Calculated properties

[r²SCAN] Hf4Ti2Al3C3 (space group C2/c), B substituting for C (site 2 of 2), 1 in 6: substitution energy = 1.4 eV
[r²SCAN] Be₆NiO₈ (space group Fm3̄m, cubic): mean electron effective mass = 0.88 m_e
[r²SCAN] La₂Y₂BiSb (space group Imma, orthorhombic): formation energy = -0.9 eV/atom
[PBEsol] Cs₂LiMnO₄ (space group Cmc2₁, orthorhombic) (remark: doubtful): calculated widest gap near the Fermi level = 1.647 eV
[PBEsol] Zn₄Al, film with its surfaces parallel to the (101̄1) planes, slab thickness ca. 10 Å, Miller indices {733} in the underlying cubic lattice, Li substitution at the outermost Zn positions: mean distance to the nearest neighbour = 2.629 Å, height between the outermost atoms = 9.618 Å, distance from a replaced site to the nearest atom of the rest of the film = 2.689 Å
[r²SCAN] AgCd2GaS4 (space group Pmn21): lattice constant a = 8.175 Å, lattice constant b = 6.927 Å, lattice constant c = 6.631 Å; vs experimental value: a = 8.139, b = 6.939, c = 6.601 Å (on the paper's own axes)
[HSE06] ordered BaZr₀.₅Ti₀.₅O₃ (space group Fm3̄m, cubic), Ga_Ti center, substitution level 1/4 (remark: doubtful: the moment doesn't fit the electron count, so bands are partly filled on this k-mesh): calculated widest gap near the Fermi level = 3.647 eV, calculated gap between filled and empty levels = 0.000 eV, net spin moment of the cell = 0.500 μB, largest spin moment on one atom = 0.066 μB; vs experimental value: undoped BaZr0.5Ti0.5O3 (alloy, Pm-3m): band gap 3.3 eV (diffuse reflectance)
[PET-OMAD-S (machine-learned potential)] CdZn7SeTe7 (space group Pm), neutral Zn-on-Te antisite (site 6 of 7), 32-atom cell, from the pure elements: formation energy = 2.8 eV
[r²SCAN] V₄Cr₃Ga (space group P4/mmm, tetragonal), neutral Cr_Ga center, periodic cell with 32 atoms: density of states within about 0.4 eV of the Fermi level = 0.888 states/eV per atom
[r²SCAN] TiPtSe4, Nb substituting for Ti in a sheet, 1 in 6: substitution energy = 1.4 eV
[r²SCAN] pyrite PtN₂, Br_Pt center, substitution level 1/8: substitution energy = 6.5 eV
[r2SCAN+rVV10] Na₄AuCoO₅ (space group Cmcm, orthorhombic), neutral V_Na center (4-fold site), periodic cell with 44 atoms: calculated widest gap near the Fermi level = 1.276 eV, calculated gap between filled and empty levels = 0.027 eV
[PBEsol] Pb₄CdS₃Se₂ (space group R3m, rhombohedral), (112̄0) facet, 8.3 Å thick: surface energy = 0.3 J/m2
[r²SCAN] Zr₄FeCo (space group I422, tetragonal), Hf_Zr center, substitution level 1/16: lattice constant a = 6.252 Å, lattice constant c = 5.670 Å, mean distance from the doped site to its 4 nearest neighbours = 2.688 Å, change in volume per atom = -0.240 %
[PBE0@PBE] hexagonal CdTe, (101̄0) facet, 11.9 Å thick: electron affinity = 3.5 eV; vs experimental value: CdTe (cubic, F-43m): electron affinity 4.28 eV
[r2SCAN+SOC] CaIr₂RhAl₄ (space group R3̄m, rhombohedral): density of states within about 0.2 eV of the Fermi level = 0.158 states/eV per atom